CoPt2Ni (space group Pmm2), neutral Pt-on-Ni antisite, 32-atom cell by PBEsol -> density of states within about 0.4 eV of the Fermi energy 1.234 states/eV per atom, spin polarization near the Fermi level -41.57 %, total spin magnetic moment of the cell 25.94 μ_B, largest single-site spin moment (m_max) 1.933 μ_B
hexagonal KCrO2 (potassium chromite) (space group P6_3/mmc, #194) by MACE-MPA-0 (machine-learned potential) (remark: not the ground state) -> V/N 12.8 Å³ per atom; vs expt.: KCrO2 (R-3m): volume = 11.97 Å³/atom (diffraction)
trigonal AlCNNb(11-20) surface (space group P3m1, #156), 8.1 Å film by LDA (remark: doubtful: it includes the strain energy of another functional's geometry) -> specific surface energy 1.88 J/m²
rhombohedral CdHg4Se2Te3(11-20) surface (space group R3m, #160), 6.8 Å film by r2SCAN -> ionization potential (IP) 5.32 eV
GePt4Y, (001) thin film, about 14 Å thick (on the ordered crystal's own axes) by MVS -> vacuum work function 3.82 eV
tetragonal Mn5NiS8 (space group I-4m2, #119), zinc-for-manganese substitution (4-fold site), 1 in 10 by PBEsol (remark: doubtful: the average over energy may be far from the value at the Fermi level itself, and can even change the other way) -> spin polarization near the Fermi level -44.09 %
tetragonal Ag6GeO8S (space group I4_1/amd, #141), lead-for-silver substitution (4-fold site), 1 in 12 by PBEsol -> ΔE_sub -1.60 eV
Ag2TcI6 (space group R-3), neutral Ag vacancy, 36-atom cell, from the pure elements by MACE-MPA-0 (machine-learned potential) (remark: doubtful: it includes the strain energy of another functional's geometry) -> formation energy 0.39 eV
MoSi2 (space group Pnma) by WC -> density of states within about 0.4 eV of the Fermi energy 0.113 states/eV per atom
tetragonal Co4Ti5W (space group P4/mmm, #123) by vdW-DF (remark: doubtful: it includes the strain energy of another functional's geometry) -> formation enthalpy -0.29 eV atom⁻¹
tetragonal CaGa3Rh(100) surface (space group I4mm, #107), 10.5 Å film by HSE06 -> density of states within about 0.2 eV of the Fermi energy 0.389 states/eV per atom
tetragonal Cs5CuO2Te (space group P4/mmm, #123), mercury-for-copper substitution, 1 in 4 by r2SCAN+D3(BJ)-ATM -> total spin magnetic moment of the cell 0.987 μ_B, largest single-site spin moment (m_max) 0.009 μ_B
tetragonal Al4CuTi5(101) surface (space group P4/mmm, #123), 11.1 Å film by PBEsol -> mean nearest-neighbour (NN) spacing 2.700 angstrom, film thickness measured between the outermost atomic centers 10.23 angstrom, shortest interatomic distance 2.586 angstrom
rhombohedral Ni2O6SbSc (space group R3, #146), germanium-for-nickel substitution (site 2 of 2), 1 in 8 by PBEsol -> ΔE_sub 0.48 eV
TaRh2Al, (110) film, about 10 Å thick, with Ga for the outermost Al by r2SCAN -> vacuum work function 4.61 eV
orthorhombic Pd5Sn(110) surface (space group Cmme, #67), 9.1 Å film by r2SCAN+SOC -> calculated VBM–CBM gap 0.00 eV
hcp Ru (space group P63/mmc), Fe substituting for Ru, 1 in 36 by HSE12s (remark: doubtful: the cells may be in different spin or electronic states, so their differences needn't come from the stated change) -> density of states within about 0.4 eV of the Fermi energy 0.580 states/eV per atom, spin polarization near the Fermi level -1.90 %, total spin magnetic moment of the cell 0.464 μ_B
trigonal SrTa2O6 (strontium metatantalate) (space group P-31m, #162) by TM (remark: doubtful: it includes the strain energy of another functional's geometry) -> formation enthalpy -3.03 eV atom⁻¹
monoclinic ordered Cd0.6Hg0.4Te (space group Cm, #8), neutral mercury-site vacancy (site 1 of 2), 30-atom cell by r2SCAN -> average outward displacement of the defect's nearest neighbors -0.244 angstrom, maximum change in position of a host atom 0.258 angstrom
hexagonal InLa3Mg3Pd2(10-10) surface (space group P-62m, #189), 6.5 Å film by r2SCAN+SOC -> vacuum work function 2.66 eV
As2Ge2KNa, (11-20) thin film, about 8 Å thick, with Ag for the outermost Na by PBEsol -> mean nearest-neighbour (NN) spacing 2.628 angstrom, thickness t measured between outermost atomic centres 6.398 angstrom, first-neighbor distance from a substitutional site to the film's host atoms 2.451 angstrom
rhombohedral AlO6ScV2 (space group R3, #146) by r2SCAN (remark: doubtful: the run may have ended in a false, metastable or unconverged electronic or spin state) -> density of states within about 0.4 eV of the Fermi energy 0.386 states/eV per atom, spin polarization near the Fermi level 100 %
trigonal CrS4Se2W2 (space group P3m1, #156), neutral selenium on the tungsten site (site 2 of 2), 36-atom cell by DD-r2SCANH (remark: doubtful: a hybrid seldom loses a moment, so this one has probably kept a false state from its start) -> calculated maximum gap around the Fermi energy 0.624 eV, calculated highest occupied to lowest unoccupied eigenvalue gap 0.624 eV, total spin magnetic moment of the cell 0.000 μ_B, largest single-site spin moment (m_max) 2.441 μ_B
monoclinic AsBi2Ca4O12P (space group Cm, #8) by HSE06+BSE -> E_b (lowest direct exciton) 0.927 eV, index of refraction at 589 nm (excitons included) 2.054
trigonal MnNi6Sc4Ti (space group P-3m1, #164) by PBEsol -> net magnetic moment μ 0.25 μB/atom
tetragonal FeGa3 (iron trigallide) (space group P4_2/mnm, #136), iridium-for-iron substitution, 1 in 8 by r2SCAN (remark: doubtful) -> total spin magnetic moment of the cell 1 μ_B, largest single-site spin moment (m_max) 0.890 μ_B
tetragonal AlMgRh2 (space group P4/mmm, #123) by r2SCAN+SOC -> V/N 13.9 Å³ per atom
orthorhombic NbW(010) surface (space group Amm2, #38), 11.2 Å film by r2SCAN (remark: doubtful) -> density of states within about 0.2 eV of the Fermi energy 0.929 states/eV per atom
monoclinic GaInTe3(001) surface (space group P2_1/c, #14), 11.0 Å film by PBEsol -> ionization potential (IP) 5.02 eV
trigonal GaLaPd (space group P31m, #157) by PBEsol -> density of states within about 0.4 eV of the Fermi energy 0.612 states/eV per atom
A15 PtV3 (space group Pm-3n, #223), tantalum-for-vanadium substitution, 1 in 24 by r2SCAN -> ΔE_sub 0.20 eV
monoclinic CoFeTe4 (space group P2/m, #10), 2D sheet, 2 layers by HSE12 (remark: doubtful: this k-mesh is coarse for a metal) -> vacuum work function 5.08 eV